Simulation summary

Crystal & Symmetry & System & Functional & Remark & Result & measured \\
\hline
orthorhombic germanium monoselenide & - & 2D form, 3 layers & optB88-vdW & - & ionization potential (IP) 4.8 eV & GeSe (orthorhombic (GeS-type, Pnma)): ionisation energy = 5.47 eV (photoemission) \\
GeSi2 & C2/c & (001) slab, 16.2 Å film, hydrogen-capped & DFT-r2SCAN & - & ionization potential (IP) 4.6 eV & - \\
ordered Ta0.5Nb0.5Tc & Fm-3m & (110) slab, 9.0 Å film & DFT-r2SCAN & - & vacuum work function 4.6 eV & - \\
CuPt-ordered In2AsSb & R3m & (11-20) surface, 8.9 Å film & DFT-PBEsol & - & surface energy 0.4 J m⁻² & - \\
cubic aluminium phosphide & - & - & PBE0@PBE & - & calculated VBM–CBM gap 2.9 eV & band gap = 2.43 eV (zincblende, 300 K, indirect) \\
WGe2 & I4/mmm & (110) surface, 11.7 Å film & RPBE & - & mean density of states in a window of roughly ±0.2 eV centred on EF 0.582 states/eV per atom & - \\
In2Al5AsSb6 & P1 & Pb_Al (site 4 of 5), 1 in 10 & DFT-PBE & doubtful: it includes the strain energy of another functional's geometry & substitution energy E_sub 1.0 eV & - \\
B3P2As & I-4m2 & - & DFT (LDA) & - & conduction-band effective mass 0.33 m_0 & - \\